Formula & Symmetry & Case & Theory & Remark & Highest phonon wavenumber at q = 0 (without LO–TO splitting) [1/cm] & experiment \\
\hline
Cd2Cl2Te & P-3m1 & - & DFT (LDA) & without LO-TO splitting & 228 & - \\
HfN4VZr2 & C2 & - & MACE-MPA-0 (machine-learned potential) & without LO-TO splitting & 559 & - \\
CdCu7 & Fm-3m & - & GFN1-xTB (tight binding) & without LO-TO splitting & 150 & - \\
Co8Pt & I4/mmm & - & MACE-MPA-0 (machine-learned potential) & without LO-TO splitting & 240 & - \\
BrCaO6Rh & P312 & - & DFT-HSE06 & without LO-TO splitting & 714 & - \\
Br6C18 & Fdd2 & - & SevenNet-l3i5+D3(BJ) (machine-learned potential) & without LO-TO splitting & 2100 & - \\
Cl8OPSb & Pnma & at 1 GPa & HSE06+D3(BJ) & without LO-TO splitting & 1174 & - \\
BInLi2S4 & I-4 & - & PET-OMAD-S (machine-learned potential) & without LO-TO splitting & 626 & - \\
S4TaW & P-6m2 & - & rev-vdW-DF2 & without LO-TO splitting & 414 & - \\
Al3O7Sb & R3m & - & DFT-PBEsol & without LO-TO splitting & 918 & - \\
NbNi8 & I4/mmm & - & SevenNet-0 (machine-learned potential) & without LO-TO splitting & 268 & - \\
CrFe4V & F-43m & - & PET-OMat-S (machine-learned potential) & without LO-TO splitting & 397 & - \\
O7Sr2V2 & Cmcm & - & MACE-MPA-0+D3(BJ) (machine-learned potential) & without LO-TO splitting & 862 & - \\
ordered Si0.5Ge0.5 & P-6m2 & under biaxial strain of +0.75% in the (10-10) plane & Tersoff (force field) & without LO-TO splitting & 493 & Si0.5Ge0.5 (diamond-type random alloy, Fd-3m): highest zone-centre phonon 490 cm⁻¹ (film, 300 K, Raman scattering) \\
Lu2Pt2In & P4/mbm & - & DFT-r2SCAN & without LO-TO splitting & 146 & - \\
Ir3Se2Te4 & C2/m & - & PET-OMat-S (machine-learned potential) & without LO-TO splitting & 219 & - \\